First-principles data

According to optB88-vdW, Mg$_4$ZrN$_4$ (space group P-43m) (+1.5% biaxial strain in the (001) plane, other dimensions held) has a hole effective mass m$_h$* harmonically averaged over directions of 1.206 m_e, an E(ε) − E(0) of 5.527 meV/atom and a mean in-plane stress σ$_∥$ (positive = tensile) of 4.190 GPa. At the PW91 level, AlVO$_4$ (space group I-4m2) (+1% biaxial strain in the (100) plane, other dimensions held) shows a hole effective mass m$_h$* harmonically averaged over directions of 2.015 m_e, an E(ε) − E(0) of 2.519 meV/atom and a mean in-plane stress σ$_∥$ (positive = tensile) of 3.774 GPa. At the GLLB-SC level, WMo$_3$S$_3$Te$_5$ (space group Pm) (at 4 GPa) shows a hole effective mass m$_h$* harmonically averaged over directions of 2.131 m_e. At the PBE level, HfSiN2O (space group Cc) (remark: doubtful) shows a hole effective mass m$_h$* harmonically averaged over directions of 1.931 m_e. According to PBEsol, GeSiO4 (space group I-4m2) (on the lattice of ZrSiO4) (remark: doubtful) has a hole effective mass m$_h$* harmonically averaged over directions of 5.257 m_e. According to PBE+D3(BJ), InGa$_2$AlO$_6$ (space group R3) (remark: doubtful) has a hole effective mass m$_h$* harmonically averaged over directions of 1.596 m_e. At the LDA level, SnPtS2Se2 (space group C2/m) (remark: doubtful: the gap is so narrow that the bands may be inverted) shows a hole effective mass m$_h$* harmonically averaged over directions of 0.386 m_e. Experimentally, WS2 (single layer, P63/mmc) has a hole mass of 0.39 m_e (monolayer, film, 300 K, parabolic fit of ARPES bands). At the optB88-vdW level, 2H-WS$_2$ (space group P6$_3$/mmc) (+3% biaxial strain in the (0001) plane, other dimensions held) shows a hole effective mass m$_h$* harmonically averaged over directions of 0.625 m_e, an E(ε) − E(0) of 29.21 meV/atom and a mean in-plane stress σ$_∥$ (positive = tensile) of 7.950 GPa. According to PBEsol, LaSbAl$_2$O$_6$ (space group R3) has a hole effective mass m$_h$* harmonically averaged over directions of 1.775 m_e. At the BLYP level, NaNbO2S (space group P4/mmm) (at 5 GPa) (remark: doubtful) shows a hole effective mass m$_h$* harmonically averaged over directions of 0.397 m_e. According to PBEsol, CaAsO$_3$ (space group Fm-3m) (remark: doubtful) has a hole effective mass m$_h$* harmonically averaged over directions of 0.544 m_e. At the PBE level, ordered Al$_{0.5}$Ga$_{1.5}$O$_3$ (space group R3) (+3% biaxial strain in the (0001) plane) shows a hole effective mass m$_h$* harmonically averaged over directions of 1.664 m_e, an E(ε) − E(0) of 23.15 meV/atom and a mean in-plane stress σ$_∥$ (positive = tensile) of 12.48 GPa. At the PBE level, Bi2ScAlO6 (space group P4/mmm) (remark: doubtful) shows a hole effective mass m$_h$* harmonically averaged over directions of 1.437 m_e. According to PBE, ordered Ge$_{1.5}$Si$_{1.5}$N$_4$ (space group R3) (-0.5% biaxial strain in the (0001) plane) (remark: doubtful) has a hole effective mass m$_h$* harmonically averaged over directions of 1.371 m_e. According to PBE+D3, BiAsN2F2 (space group C2/c) (+3% shear strain between [001] and [010]) (remark: doubtful: the k-points may have missed a band edge, or a crossing of bands) has a hole effective mass m$_h$* harmonically averaged over directions of 0.696 m_e. In experiments on unstrained Se (trigonal, P3121), the hole mass is 1.4 m_e (density-of-states). At the r²SCAN+rVV10 level, Se (space group P3121) (+3% biaxial strain in the (0001) plane) shows a hole effective mass m$_h$* harmonically averaged over directions of 0.430 m_e, an E(ε) − E(0) of 2.514 meV/atom and a mean in-plane stress σ$_∥$ (positive = tensile) of 0.537 GPa.